Calculated properties

With DFT-PBE, we obtain for an Ir substitutional on Pt in MnP-type platinum silicide (site fraction 1/16) a lattice constant a of 5.626 Å, a lattice constant b of 3.630 Å, a lattice constant c of 5.994 Å, a mean distance from the doped site to its 10 nearest neighbours of 2.668 Å and a change in volume per atom of -0.518 %. Calculations on antifluorite dipotassium oxide(110) (Fm-3m) (6.7 Å thin film) with hybrid DFT (HSE06) yield a calculated smallest direct gap of 1.972 eV. Calculations on Ru2TaTi(110) (P4/mmm) (6.5 Å thin film) with AM05 (remark: doubtful: it includes the strain energy of another functional's geometry) yield a surface energy of 2.7 J/m2. With DFT-PBEsol, we obtain for Al6CuPt2 (P-3m1) a density of states within about 0.4 eV of the Fermi level of 0.334 states/eV per atom. With DFT-PBEsol, we obtain for L12 Ir3V a volume of 14 Å³/atom. In experiments on it, the volume is 13.85 Å³/atom (diffraction). With DFT-PBEsol, we obtain for Ni2Pd(001) (C2/c) (4.2 Å thin film) a net moment of 0.6 μB/atom. With DFT-PBE, we obtain for hafnia(001) (Pbca) (5.1 Å thin film) an electron affinity of 4.1 eV. As measured, HfO2 (phase not stated) has an electron affinity of 2.7 eV. Calculations on Ag4IBr3 (Pm-3m) with DFT-PBEsol yield a highest zone-centre vibration of the computed cell of 131.4 cm⁻¹ and an energy of mixing from AgBr and AgI in the Fm-3m structure of 3.800 meV/atom. With vdW-DF, we obtain for a freestanding sheet of SnCuO2 (P4mm) (thickness of 4 layers) (remark: doubtful) a density of states within about 0.2 eV of the Fermi level of 0.381 states/eV per atom. With DFT-PBE, we obtain for Cd2CaP2(11-20) (P-3m1) (6.4 Å thin film) an ionization energy of 4.5 eV. With PET-OMat-S (machine-learned potential), we obtain for AlScN2(010) (Cm) (5.1 Å thin film) a surface energy of 1.7 J/m2. With DFT (LDA), we obtain for the (10-10) surface of 4H-SiC (P63mc) (5.4 Å film, hydrogen-capped) an electron affinity of 1.9 eV. With revPBE, we obtain for a (100) film of MgFeF4 (about 10 Å thick ({110} on the underlying tetragonal axes)) a calculated band gap of 0.0 eV. Calculations on HfNiGe2 (Pmn21) with DFT (r2SCAN) (remark: doubtful: it includes the strain energy of another functional's geometry) yield an energy of formation of -0.3 eV/atom. With HSE06@PBE, we obtain for the (0001) surface of A-type Y2O3 (P-3m1) (17.7 Å film) an ionization energy of 7.5 eV. Calculations on NbTiP2(100) (Imm2) (5.0 Å thin film) with rev-vdW-DF2 (remark: doubtful: it includes the strain energy of another functional's geometry) yield a surface energy of 2.6 J/m2.